First-principles data

According to PBE, B₂PN (P4̄m2) has a C13 of 108.0 GPa, a C33 of 491.3 GPa and a C44 of 237.4 GPa. At the vdW-DF-cx level, ZnSiN₂ (P3m1) shows a C13 of 81.64 GPa, a C33 of 387.9 GPa, a C44 of 69.75 GPa, a Voigt-Reuss-Hill Poisson ratio ν_VRH of 0.276, a longitudinal sound velocity v_l (polycrystalline) of 7.914 km/s and a polycrystalline transverse sound velocity of 4.401 km/s. According to PBE, ScInN2 (R-3m) has a C13 of 88.81 GPa, a C33 of 339.5 GPa and a C44 of 76.82 GPa. At the PBE level, BaLaGaO₄ (I4mm) shows a C13 of 85.78 GPa, a C44 of 51.80 GPa, a Voigt-Reuss-Hill Poisson ratio ν_VRH of 0.300, a longitudinal sound velocity v_l (polycrystalline) of 5.240 km/s, a polycrystalline transverse sound velocity of 2.802 km/s and a Debye characteristic temperature from elastic data of 380.9 K. At the rev-vdW-DF2 level, sudovikovite (PtSe₂) shows a C13 of 37.24 GPa, a C33 of 46.83 GPa, a C44 of 36.46 GPa and a Voigt-Reuss-Hill Poisson ratio ν_VRH of 0.243. In experiments on PtSe2 (layered, P-3m1), the C33 is 31.8 GPa (film, low-frequency Raman and coherent phonon spectroscopy). At the PBE level, HfZrGe2 (P4/mmm) shows a C13 of 36.71 GPa, a C33 of 267.9 GPa, a C44 of 24.25 GPa, an isotropically averaged Drude plasma energy of 2.579 eV, a ħω_p,ab of 2.572 eV and a bare c-axis plasma frequency ω_p,c of 2.594 eV. According to LDA, CuCoAl2 (P4/mmm) has a C13 of 145.4 GPa, a C33 of 197.1 GPa, a C44 of 128.8 GPa, a Voigt-Reuss-Hill Poisson ratio ν_VRH of 0.293, a longitudinal sound velocity v_l (polycrystalline) of 6.673 km/s and a polycrystalline transverse sound velocity of 3.610 km/s. At the PBE+D4 level, Al₂SeS (P6̄m2) shows a C13 of 10.26 GPa, a C33 of 38.05 GPa and a C44 of 9.63 GPa.